GeZrO₄ (P4/mmm) by PBEsol -> theoretical density 6.238 g/cm3, average nearest-neighbor distance 2.123 Å, lattice parameter a 3.496 Å, lattice constant c 4.962 Å, average distance from the Ge site to its 8 nearest neighbors 2.113 Å
Ag5Al3Sb4 (Pmm2) by PBEsol -> theoretical density 7.446 g/cm3, average nearest-neighbor distance 2.845 Å, lattice parameter a 3.981 Å, unit-cell edge length b 4.002 Å, lattice constant c 15.50 Å, d_avg (Al site to first-shell neighbours) 3.049 Å
B1 potassium fluoride, +2% axial strain in the [001] direction by PBEsol -> theoretical density 2.544 g/cm3, average nearest-neighbor distance 2.646 Å, shortest K–X distance (X in the first shell) 2.646 Å, longest center-to-vertex distance in the K coordination polyhedron 2.708 Å, avg. transverse strain εT -0.332 %; vs observed: unstrained KF (carobbiite, Fm-3m): density = 2.48 g/cm³
Y₂CoTiO₆ (Fm3̄m) by PBEsol -> theoretical density 5.919 g/cm3, average nearest-neighbor distance 2.031 Å, lattice parameter a 7.531 Å, average distance from the Y site to its 12 nearest neighbors 2.663 Å
cubic barium titanate (Pm3̄m), -2% axial strain in the [001] direction by LDA -> theoretical density 6.334 g/cm3, average nearest-neighbor distance 2.124 Å, shortest Ba–X distance (X in the first shell) 2.774 Å, longest center-to-vertex distance in the Ba coordination polyhedron 2.809 Å, avg. transverse strain εT 0.536 %; vs observed: unstrained BaTiO3 (cubic, Pm-3m): density = 6.017 g/cm³ (above 393 K)
Ca₃VCAs₂ (P6̄m2) by PBEsol -> theoretical density 3.668 g/cm3, average nearest-neighbor distance 2.563 Å, lattice parameter a 3.679 Å, lattice constant c 12.86 Å, average distance from the V site to its 3 nearest neighbors 2.124 Å
Pb₂NbSnO₆ (P4/mmm) by PBEsol -> theoretical density 8.857 g/cm3, average nearest-neighbor distance 2.182 Å, lattice parameter a 4.077 Å, lattice constant c 8.144 Å, average distance from the Nb site to its 6 nearest neighbors 2.016 Å
PdCoGeSi (Pmn2₁) by PBE -> theoretical density 7.829 g/cm3, average nearest-neighbor distance 2.378 Å, lattice parameter a 3.307 Å, unit-cell edge length b 5.583 Å, lattice constant c 6.114 Å, average distance from the Co site to its 9 nearest neighbors 2.582 Å
Pb₂FeN₂ (I4/mmm) by PBEsol -> theoretical density 9.871 g/cm3, average nearest-neighbor distance 2.022 Å, lattice parameter a 3.794 Å, lattice constant c 11.65 Å, average distance from the Fe site to its 2 nearest neighbors 1.809 Å
WPtS₂Se₂ (Imm2) by PBE -> theoretical density 7.508 g/cm3, average nearest-neighbor distance 2.430 Å, lattice parameter a 6.827 Å, unit-cell edge length b 7.516 Å, lattice constant c 10.36 Å, average distance from the W site to its 6 nearest neighbors 2.511 Å
ScZnGaO₄ (R3m) by LDA -> theoretical density 5.289 g/cm3, average nearest-neighbor distance 1.945 Å, lattice parameter a 3.242 Å, lattice constant c 25.26 Å, average distance from the Ga site to its 5 nearest neighbors 1.903 Å
TlCuO (Cmme) by PBEsol -> theoretical density 8.308 g/cm3, average nearest-neighbor distance 2.048 Å, lattice parameter a 6.849 Å, average distance from the Tl site to its 2 nearest neighbors 2.582 Å
ZrPbS₄ (P3m1) by rev-vdW-DF2 -> theoretical density 5.017 g/cm3, average nearest-neighbor distance 2.634 Å, lattice parameter a 3.744 Å, lattice constant c 23.27 Å, average distance from the Pb site to its 6 nearest neighbors 2.686 Å
NiCu (Cmmm) by PBEsol -> theoretical density 9.315 g/cm3, average nearest-neighbor distance 2.423 Å, lattice parameter a 2.580 Å, unit-cell edge length b 4.101 Å, lattice constant c 4.119 Å, average distance from the Ni site to its 14 nearest neighbors 2.585 Å
lanthanum ferrite (Pm3̄m) by PBEsol -> theoretical density 7.304 g/cm3, average nearest-neighbor distance 2.061 Å, lattice parameter a 3.807 Å, average distance from the Fe site to its 6 nearest neighbors 1.904 Å; vs observed: LaFeO3 (orthorhombic, Pnma): density = 6.63 g/cm³
CdPb₂SeTe₂ (P3m1) by PBEsol -> theoretical density 6.111 g/cm3, average nearest-neighbor distance 2.886 Å, lattice parameter a 4.548 Å, lattice constant c 13.06 Å, average distance from the Pb site to its 4 nearest neighbors 3.041 Å
CdMgSSe (R3m) by PBEsol -> theoretical density 4.058 g/cm3, average nearest-neighbor distance 2.520 Å, lattice parameter a 4.154 Å, lattice constant c 20.36 Å, average distance from the Mg site to its 4 nearest neighbors 2.511 Å
PbMgS2 (Cm) by rev-vdW-DF2 -> theoretical density 5.137 g/cm3, average nearest-neighbor distance 2.548 Å, lattice parameter a 11.92 Å, unit-cell edge length b 3.918 Å, lattice constant c 4.093 Å, conventional unit cell angle β 90.09 °
NaMgBi (P4/nmm) by r2SCAN -> theoretical density 4.909 g/cm3, average nearest-neighbor distance 3.057 Å, lattice parameter a 4.716 Å, lattice constant c 7.795 Å, average distance from the Na site to its 9 nearest neighbors 3.514 Å; vs observed: a = 4.712 Å (single crystal, 298 K, single-crystal X-ray diffraction)
R8 germanium by PBE -> theoretical density 5.587 g/cm3, average nearest-neighbor distance 2.509 Å, lattice parameter a 10.01 Å, lattice constant c 5.965 Å, shortest Ge–X distance (X any atom) 2.504 Å; vs observed: Ge (α, Fd-3m): density = 5.32 g/cm³
2H-WSe2 (P63/mmc) by rVV10 -> theoretical density 8.790 g/cm3, average nearest-neighbor distance 2.580 Å, lattice parameter a 3.360 Å, lattice constant c 13.21 Å, average distance from the Se site to its 3 nearest neighbors 2.580 Å; vs observed: density = 9.32 g/cm³, a = 3.286 Å (2H)
TlAlH4 (C2/c) by PBE -> theoretical density 5.443 g/cm3, average nearest-neighbor distance 1.849 Å, lattice parameter a 12.52 Å, unit-cell edge length b 4.817 Å, lattice constant c 5.014 Å, conventional unit cell angle β 108.2 °
PdCuCoSn (Pmm2) by PBEsol -> theoretical density 10.30 g/cm3, average nearest-neighbor distance 2.655 Å, lattice parameter a 4.357 Å, unit-cell edge length b 5.417 Å, lattice constant c 4.748 Å, average distance from the Co site to its 12 nearest neighbors 2.704 Å
HfScW₂Mo₂ (Imm2) by r2SCAN -> theoretical density 11.95 g/cm3, average nearest-neighbor distance 2.823 Å, lattice parameter a 5.330 Å, unit-cell edge length b 5.388 Å, lattice constant c 7.581 Å, average distance from the Sc site to its 16 nearest neighbors 3.177 Å